Simulation summary

When Sr2PtNi3 in R-3m is calculated with SG4, the volume is 17 Å³ per atom.
We ran HSE12s on NiAgIr6 in P4/mmm (in the PtAgIr6 lattice) (remark: doubtful: the run may have ended in a false, metastable or unconverged electronic or spin state) and found that its net magnetic moment is 0.8 μB per atom.
When ordered In0.5Al0.5Sb in R3m (biaxially strained by -2% in the (0001) plane) is calculated with mBJ, the hole mass (harmonic mean over directions) is 0.165 m_e.
We ran r2SCAN+D3(BJ) on C3I3As3 in R-3c (3 GPa) and found that its mean electron effective mass is 0.56 electron masses.
When AlGa2NAs2 in Imm2 is calculated with MACE-MPA-0 (machine-learned potential) (remark: doubtful: it relaxed to a cell whose proportions differ from the given one's by over 8%), the formation energy is -0.3 eV per atom.
When CoFe2Si in Fm-3m is calculated with BEEF-vdW, the largest spin moment on one atom is 1.727 μB.
We ran PET-OMat-S (machine-learned potential) on ordered Cs0.5K0.5CaP in P4mm and found that its lowest optical phonon at the zone centre (negative if imaginary) is 46.88 cm⁻¹.
We ran MACE-MPA-0 (machine-learned potential) on Sr2Ga2Bi in Cmmm and found that its volume is 30 Å³ per atom.
When Tl2S in P-3m1 is calculated with MS2 (remark: doubtful: it relaxed to a cell whose proportions differ from the given one's by over 8%), the volume is 29 Å³ per atom. Experiment gives Tl2S (P-3m1) a volume of 28.71 Å³/atom (diffraction).
We ran rVV10 on C34H20F4O2 in P-1 (at 3 GPa) and found that its volume is 9 Å³ per atom. In experiments on C34H20F4O2 (P-1) at ambient pressure, the volume is 10.09 Å³/atom (93 K, diffraction).
When NbRe in Cmmm is calculated with DFT-r2SCAN, the volume is 16 Å³ per atom.
When ilmenite-type ZnSnO3 is calculated with DFT-PBEsol, the mean electron effective mass is 0.19 electron masses.